Experiment gives NaNiO2 (C2/m) an ordered moment of 1 μB (monoclinic Jahn-Teller distorted layered structure, powder, for Ni, neutron diffraction). With DFT-r2SCAN, we obtain for monoclinic NaNiO$_{2}$ (remark: the magnetic order is undecided) a largest site-resolved magnetic moment of 0.83 μ_B, a saturation magnetic polarisation J$_{s}$ of 0.30 T and a lowest energy among non-FM spin configurations, referenced to FM of 0.0 meV per magnetic atom.
Calculations on LaAsTe (space group Pnma) with r2SCAN+D4 yield a B$_{0}$ of 62 GPa.